{"compound": "SrIrF7", "space_group": "C2/m", "method": "DFT-r2SCAN", "theoretical density [g cm⁻³]": 5.21, "ΔE vs. competing phases [meV/atom]": 9, "E_coh per atom [eV per atom]": 4.20}
{"compound": "monoclinic OsUNaO6", "space_group": "P21, #4", "method": "r2SCAN+U", "average volume per atom [Å^3/atom]": 13.5}
{"compound": "LaRe4Si2", "space_group": "Cmmm", "method": "DFT-r2SCAN", "shear modulus G [GPa]": 123, "Young's modulus (Y) [GPa]": 299}
{"compound": "Cs4PtGe4", "space_group": "I-4", "method": "DFT-PBE", "theoretical density [g cm⁻³]": 4.28, "ΔE vs. competing phases [meV/atom]": 0, "E_coh per atom [eV per atom]": 2.86}
{"compound": "SrAl2S4", "space_group": "I-4", "method": "r2SCAN+rVV10", "magnetic moment [μ_B/atom]": 0.00}
{"compound": "tetragonal Cd3Ni2Mg12", "space_group": "I4/mmm, #139", "method": "DFT-r2SCAN", "formation energy from the elements [eV per atom]": -0.09}
{"compound": "orthorhombic AlMn9", "space_group": "C2221, #20", "method": "DFT-r2SCAN", "formation energy from the elements [eV per atom]": -0.06}
{"compound": "In6ReO12", "space_group": "R-3", "method": "DFT-r2SCAN", "magnetic moment [μ_B/atom]": 0.00}
{"compound": "rhombohedral Li2SiTeO6", "space_group": "R3, #146", "method": "DFT-HSE06", "theoretical band gap [eV]": 5.59}
{"compound": "rhombohedral FeMnSe2", "space_group": "R3m, #160", "method": "DFT-r2SCAN", "formation energy from the elements [eV per atom]": -0.60}
{"compound": "rhombohedral TaHf2N2", "space_group": "R3m, #160", "method": "DFT-r2SCAN", "formation energy from the elements [eV per atom]": -1.46}
{"compound": "BaAg2Hg2O4", "space_group": "P4/nbm", "method": "r2SCAN+rVV10", "average volume per atom [Å^3/atom]": 18.0, "measured": "volume 18.11 Å³/atom (diffraction)"}
{"compound": "orthorhombic GaRhSc", "space_group": "Pnma, #62", "method": "DFT-r2SCAN", "magnetic moment [μ_B/atom]": 0.00}
{"compound": "monoclinic Cr3LaO6", "space_group": "C2/m, #12", "method": "r2SCAN+U", "max. atomic moment [μB]": 2.43, "net magnetization [T]": 0.00, "energy advantage of parallel spin alignment over the best alternative arrangement [meV per magnetic atom]": -41}
{"compound": "cubic cesium thallium trichloride", "space_group": "Fm-3m, #225", "method": "rev-vdW-DF2", "formation energy from the elements [eV per atom]": -1.47}
{"compound": "orthorhombic VKBr3", "space_group": "Pnma, #62", "method": "DFT-r2SCAN", "theoretical density [g cm⁻³]": 3.70, "ΔE vs. competing phases [meV/atom]": -4, "E_coh per atom [eV per atom]": 3.48}
{"compound": "LiVMoO6", "space_group": "Cm", "method": "DFT-PBE", "formation energy from the elements [eV per atom]": -2.15}
{"compound": "trigonal V2Tl7O10", "space_group": "P3, #143", "method": "DFT-r2SCAN", "theoretical density [g cm⁻³]": 6.61, "ΔE vs. competing phases [meV/atom]": 140, "E_coh per atom [eV per atom]": 4.15, "density of states at the Fermi level [per eV per atom]": 0.34}
{"compound": "monoclinic SeO3Cl2", "space_group": "Cm, #8", "method": "r2SCAN+D4", "formation energy from the elements [eV per atom]": -0.23}
{"compound": "tetragonal Fe2MnO2F4", "space_group": "P42/mnm, #136", "method": "r2SCAN+U", "theoretical density [g cm⁻³]": 4.39, "ΔE vs. competing phases [meV/atom]": 42}
{"compound": "GaNbO4", "space_group": "C2/m", "method": "DFT-HSE06", "theoretical smallest valence-to-conduction band separation at the same k-point [eV]": 5.41}
{"compound": "orthorhombic Co2CrB4", "space_group": "Immm, #71", "method": "DFT-PBE", "magnetic moment [μ_B/atom]": 0.00}
{"compound": "tetragonal TiLaSrO4", "space_group": "I4mm, #107", "method": "DFT-r2SCAN", "theoretical density [g cm⁻³]": 5.83, "E_coh per atom [eV per atom]": 6.48, "density of states at the Fermi level [per eV per atom]": 0.264}
{"compound": "hexagonal lanthanum oxyhydroxide", "space_group": "P63mc, #186", "method": "r2SCAN+rVV10", "magnetic moment [μ_B/atom]": 0.00}